At the DFT-LDA level, hexagonal TaNbC₂ (space group P-6m2) shows a density of electronic states g(E) within roughly 0.4 eV on either side of the Fermi level of 0.419 states/eV per atom.
At the r2SCAN meta-GGA level, orthorhombic PdCuSn₂ (space group Pmma) shows a density of electronic states g(E) within roughly 0.4 eV on either side of the Fermi level of 0.369 states/eV per atom.
According to r²SCAN+D3(BJ), Mg3In3SiGe (space group Pm) (1 + 1 superlattice) has a density of electronic states g(E) within roughly 0.4 eV on either side of the Fermi level of 0.325 states/eV per atom.
According to DFT-LDA, tetragonal LaNi₂Ge₂ (space group I4/mmm) has a density of electronic states g(E) within roughly 0.4 eV on either side of the Fermi level of 0.766 states/eV per atom.
According to DFT (PBE), tetragonal TaTiCo₄Al₂ (space group P4/mmm) (1 + 1 superlattice) has a density of electronic states g(E) within roughly 0.4 eV on either side of the Fermi level of 0.760 states/eV per atom.
At the r2SCAN meta-GGA level, monoclinic BiSb (space group P2₁/m) (4 + 4 superlattice) (remark: doubtful: differences from other cells or methods may come from unequal k-meshes, smearings or other settings) shows a density of electronic states g(E) within roughly 0.4 eV on either side of the Fermi level of 0.152 states/eV per atom.
At the DFT (PBEsol) level, monoclinic Ag₂CuSn (space group Pm) shows a density of electronic states g(E) within roughly 0.4 eV on either side of the Fermi level of 0.265 states/eV per atom.
At the DFT (PBE) level, tetragonal MnFeCo (space group I4mm) shows a density of electronic states g(E) within roughly 0.4 eV on either side of the Fermi level of 1.019 states/eV per atom, an electron spin polarization in an energy window around EF of 32.24 % and a maximum local spin moment of 2.528 μ_B.
At the PBE+D3(BJ) level, trigonal BaCaAl₄Pb₂Si₂ (space group P3m1) (1 + 1 superlattice) shows a density of electronic states g(E) within roughly 0.4 eV on either side of the Fermi level of 0.286 states/eV per atom.
At the optB88-vdW level, monoclinic TiTaWVC₂ (space group Pm) (2 + 2 superlattice) (remark: doubtful: the average over energy may be far from the value at the Fermi level itself, and can even change the other way) shows a density of electronic states g(E) within roughly 0.4 eV on either side of the Fermi level of 0.469 states/eV per atom.
At the DFT (PBEsol) level, orthorhombic ZrNbTi₂Ge₄ (space group Pmmm) (1 + 1 superlattice) shows a density of electronic states g(E) within roughly 0.4 eV on either side of the Fermi level of 0.556 states/eV per atom.
According to DFT (PBE), IrNi2Cu3 (space group P3m1) has a density of electronic states g(E) within roughly 0.4 eV on either side of the Fermi level of 0.997 states/eV per atom, an electron spin polarization in an energy window around EF of -23.60 % and a maximum local spin moment of 0.605 μ_B.
According to MS2, hexagonal close-packed Ir has a density of electronic states g(E) within roughly 0.4 eV on either side of the Fermi level of 1.223 states/eV per atom.
At the r2SCAN meta-GGA level, monoclinic TaNbTiCN₂ (space group Pm) (1 + 1 superlattice) shows a density of electronic states g(E) within roughly 0.4 eV on either side of the Fermi level of 0.403 states/eV per atom.
According to DFT (PBEsol), cubic Laves phase SrPd2 (space group Fd-3m) has a density of electronic states g(E) within roughly 0.4 eV on either side of the Fermi level of 0.463 states/eV per atom.
At the SCAN level, L12 Ni₃Pt (space group Pm-3m) shows a density of electronic states g(E) within roughly 0.4 eV on either side of the Fermi level of 1.113 states/eV per atom, an electron spin polarization in an energy window around EF of -70.63 % and a maximum local spin moment of 0.923 μ_B.
At the DFT (PBE) level, Cs2WBr6 (space group Fm-3m) (remark: doubtful) shows a density of electronic states g(E) within roughly 0.4 eV on either side of the Fermi level of 0.811 states/eV per atom.
At the r2SCAN meta-GGA level, hexagonal Fe₂SbSe (space group P-6m2) shows a density of electronic states g(E) within roughly 0.4 eV on either side of the Fermi level of 0.873 states/eV per atom, an electron spin polarization in an energy window around EF of -53.76 % and a maximum local spin moment of 2.311 μ_B.
At the PBE+D3 level, Li2InSb (space group P4/mmm) shows a density of electronic states g(E) within roughly 0.4 eV on either side of the Fermi level of 0.297 states/eV per atom.
According to r2SCAN meta-GGA, trigonal HfMoCN (space group P3m1) (1 + 1 superlattice) has a density of electronic states g(E) within roughly 0.4 eV on either side of the Fermi level of 0.652 states/eV per atom.
At the AM05 level, orthorhombic TaWCN (space group Pmm2) shows a density of electronic states g(E) within roughly 0.4 eV on either side of the Fermi level of 0.121 states/eV per atom.
At the WC level, Mn2AsP (space group Pmc21) (3 + 3 superlattice) shows a density of electronic states g(E) within roughly 0.4 eV on either side of the Fermi level of 0.668 states/eV per atom, an electron spin polarization in an energy window around EF of -35.26 % and a maximum local spin moment of 1.766 μ_B.
According to AM05, α-Ti (space group P63/mmc) has a density of electronic states g(E) within roughly 0.4 eV on either side of the Fermi level of 1.195 states/eV per atom.
According to revPBE, monoclinic Si₃CSn₂ (space group Cm) has a density of electronic states g(E) within roughly 0.4 eV on either side of the Fermi level of 0.404 states/eV per atom.
At the PBE+D3(BJ) level, trigonal VMoSSeTe₂ (space group P3m1) (1 + 1 superlattice) shows a density of electronic states g(E) within roughly 0.4 eV on either side of the Fermi level of 0.342 states/eV per atom, an electron spin polarization in an energy window around EF of -23.76 % and a maximum local spin moment of 0.700 μ_B.
At the DFT (PBE) level, orthorhombic Pb₂Si₂CGe₃ (space group Pmm2) shows a density of electronic states g(E) within roughly 0.4 eV on either side of the Fermi level of 0.316 states/eV per atom.
According to DFT-LDA, orthorhombic AgCu₃Ni₂Al₂ (space group Pmm2) has a density of electronic states g(E) within roughly 0.4 eV on either side of the Fermi level of 0.464 states/eV per atom.
At the WC level, monoclinic TaNb₂C₃ (space group Cm) shows a density of electronic states g(E) within roughly 0.4 eV on either side of the Fermi level of 0.763 states/eV per atom.
According to DFT (PBE), tetragonal Co₄Mn₂TiSb (space group P4/nmm) (2 + 2 superlattice) has a density of electronic states g(E) within roughly 0.4 eV on either side of the Fermi level of 0.470 states/eV per atom, an electron spin polarization in an energy window around EF of 40.34 % and a maximum local spin moment of 3.415 μ_B.
At the rSCAN level, tetragonal TiCo₂Al (space group P4/mmm) shows a density of electronic states g(E) within roughly 0.4 eV on either side of the Fermi level of 0.331 states/eV per atom, an electron spin polarization in an energy window around EF of 81.96 % and a maximum local spin moment of 0.874 μ_B. Experiment gives TiCo2Al (Fm-3m) an ordered moment of 0.35 μB (for Co).
At the DFT (PBEsol) level, Co2Zn2O2TeSe (space group P3m1) (2 + 2 superlattice) (remark: doubtful: the average over energy may be far from the value at the Fermi level itself, and can even change the other way) shows a density of electronic states g(E) within roughly 0.4 eV on either side of the Fermi level of 0.688 states/eV per atom.
At the SCAN level, trigonal AgPd (space group P3m1) (4 + 4 superlattice) (remark: doubtful) shows a density of electronic states g(E) within roughly 0.4 eV on either side of the Fermi level of 0.844 states/eV per atom.